Ti4Cr in No. 87 by SevenNet-l3i5 (machine-learned potential) → formation enthalpy -0.03 eV per atom
SiSe2 in No. 122 by MS2 → volume per atom 26.5 Å3/atom; vs measured: SiSe2 (Ibam): volume 28.28 Å³/atom (diffraction)